Computed values

Experimentally, CoPt (P4/mmm) has an ordered moment of 1.7 μB (for Co, on a powder). Within LDA, CoPt [R3m] is found to have a density of states within about 0.4 eV of the Fermi level of 1.234 states/eV per atom, a spin polarisation near the Fermi level of -43.39 % and a largest spin moment on one atom of 1.816 μB.

Within rev-vdW-DF2, a neutral hydrogen interstitial defect in BaNPd [P4₂/mmc] (supercell size: 24 atoms) is found to have a density of states within about 0.4 eV of the Fermi level of 0.443 states/eV per atom.